Calculated properties

We ran DFT-PBEsol on Bi4Pd3PtY4 (space group P-43m, cubic) and found that its volume is 24.3 Å³/atom.

When AlMgPt2Sr (space group I-4m2, tetragonal) is calculated with SevenNet-0 (machine-learned potential), the volume is 21.0 Å³/atom.

We ran r²SCAN+rVV10 on IrTi (space group Pnma, orthorhombic) and found that its volume is 15.0 Å³/atom. Experimentally, IrTi (P4/mmm) has a volume of 14.74 Å³/atom (diffraction).

We ran DFT-HSE06 on Al4AsInP4 (space group R3m, rhombohedral) and found that its volume is 22.0 Å³/atom.